DFT results

Within DFT-LDA, SnMoSe3Te in P3m1 is found to have a DOS near EF (about ±0.2 eV) of 0.315 states/eV per atom.
A 2D sheet of GeSb2Te4 (uniaxial Δa/a0 = +1%, with a the shortest lattice vector) was studied in PET-MAD-S 1.6 (machine-learned potential), where its strain energy equals 0.495 meV per atom and its uniaxial stress as force per unit width (positive for tension) equals 0.705 N/m.
ZrTiN2 in R-3m was studied in GGA-PBE, where its DOS near EF (about ±0.2 eV) equals 0.407 states/eV per atom, its average Fermi velocity equals 6.579 10⁵ m/s and its energy relative to the C2/m phase equals -12.27 meV per atom.
ZrTi3O8 in C222 was studied in GGA-PBE, where its calculated minimum direct energy gap equals 2.296 eV.
WSeTe in P-3m1 was studied in r²SCAN+D3(BJ), where its average volume per atom equals 23 A^3/atom.
Within GGA-PBEsol, cubic Laves phase YAl2 (lattice parameters set to LuAl2 values) is found to have a DOS near EF (about ±0.2 eV) of 0.652 states/eV per atom.
Cu3Ti-type Cu3Sn (biaxially strained by +1.2% in the (001) plane) was studied in GGA-PBEsol, where its average volume per atom equals 14 A^3/atom. In experiments on unstrained Cu3Sn (Pmmn), the volume is 14.05 Å³/atom (diffraction).
TiGeSi in P2 (P = 12 GPa) was studied in r²SCAN+rVV10, where its average volume per atom equals 14 A^3/atom.
Within PBE+D3(BJ), In3GaSe3S in P3m1 (biaxially strained by +0.5% in the (0001) plane) is found to have a calculated band gap of 0.3 eV.
Within GGA-PBE, NiPd in P63/mmc is found to have a density of 10.26 g/cm³, an avg. NN distance rNN of 2.633 Å, a lattice parameter along the a axis of 2.696 Å, a c-axis length of 8.496 Å and an average of the 12 shortest interatomic distances from the Ni site of 2.664 Å.
Within DFT-LDA, a sheet of HfSSe (+0.5% biaxial strain in its plane) (remark: doubtful) is found to have an electron affinity (EA) of 5.2 eV.
Bi6TeSe5 in P3m1 (biaxially strained by -1% in the (0001) plane) was studied in PBE+D3(BJ), where its strain energy equals 1.456 meV per atom and its average in-plane stress (σxx + σyy)/2 (tensile > 0) equals -0.776 GPa.
Within GGA-PBEsol, In4GaSb5 in Imm2 is found to have a density of 5.663 g/cm³, an avg. NN distance rNN of 2.754 Å, a lattice parameter along the a axis of 4.556 Å, a b-axis length of 22.77 Å, a c-axis length of 6.433 Å and an average of the 4 shortest interatomic distances from the Sb site of 2.789 Å.
Sr2LaIn in Fm-3m was studied in GGA-PBE, where its formation energy equals 0.0 eV per atom.
A 2D sheet of SiTe2 was studied in SevenNet-l3i5 (machine-learned potential), where its average in-plane Young's modulus of the sheet equals 32.18 N/m.
Within r²SCAN+rVV10, SnGe2N4 in Imma (biaxially strained by +1% in the (001) plane) is found to have a calculated band gap of 1.1 eV.
ZrW3Si4 in Pmm2 ([001]–[010] shear strain: +4.5%) was studied in GGA-PBE, where its DOS near EF (about ±0.2 eV) equals 0.422 states/eV per atom.
Within GGA-PBEsol, Si4C in C2/m (P = 3 GPa) is found to have a lattice parameter along the a axis of 11.65 Å, a b-axis length of 3.559 Å, a c-axis length of 8.651 Å, a density of 2.640 g/cm³, an avg. NN distance rNN of 2.049 Å and a smallest first-neighbour distance of carbon of 1.879 Å.
Within DFT-LDA, Cd6SSe4Te in P3m1 (remark: doubtful: it includes the strain energy of another functional's geometry) is found to have a formation energy of -0.5 eV per atom.
Within GGA-PBEsol, CoCu2 in P-3m1 is found to have a net spin moment of 0.5 μ_B/atom.
CsPbClI2 in Pmmm was studied in GGA-PBE, where its me* equals 0.79 m_e.
BaSrHf2O6 in Amm2 was studied in r²SCAN, where its average volume per atom equals 14 A^3/atom.
Cd2SeTe in P-4m2 (-0.8% biaxial strain in the (001) plane) was studied in GGA-PBEsol, where its lowest optical phonon frequency at Γ (imaginary shown as negative) equals 34.99 cm^-1.
MgZn3O4 in Cm (at 5 GPa) was studied in MACE-MPA-0 (machine-learned potential), where its average volume per atom equals 12 A^3/atom.
Within PET-OMat-S (machine-learned potential), NaLiNb2O6 in R3 is found to have an average volume per atom of 12 A^3/atom.
paraelectric LiNbO3 (P = 4 GPa) was studied in GGA-PBE, where its calculated band gap equals 2.5 eV. As measured, LiNbO3 (R3c) at ambient pressure has a band gap of 4.0 eV (approximate).
V2ZrSnH2 in Pmm2 was studied in PET-OMat-S (machine-learned potential) (remark: doubtful), where its average volume per atom equals 13 A^3/atom.
MgCdS2 in P3m1 was studied in PBEsol+D3, where its average volume per atom equals 23 A^3/atom.
Within r²SCAN, Ru4Ge3Si in R3 is found to have a lattice parameter along the a axis of 6.849 Å, a c-axis length of 8.277 Å, a density of 9.634 g/cm³, an avg. NN distance rNN of 2.425 Å, a smallest first-neighbour distance of germanium of 2.442 Å and a maximum first-shell Ge–neighbour separation r_max of 3.031 Å.
BaBi3 in Pm-3m was studied in MACE-MPA-0 (machine-learned potential), where its average volume per atom equals 34 A^3/atom.
AgAlTe2 in I-42d was studied in HSE06@PBE, where its calculated band gap equals 1.9 eV. Experimentally, AgAlTe2 (I-42d) has a band gap of 2.27 eV (chalcopyrite, 300 K).
Within PET-OMAD-S (machine-learned potential), Mg2CdIn2SiO8 in Cm (biaxially strained by -0.8% in the (001) plane) is found to have a strain energy of 1.056 meV per atom and an average in-plane stress (σxx + σyy)/2 (tensile > 0) of -1.762 GPa.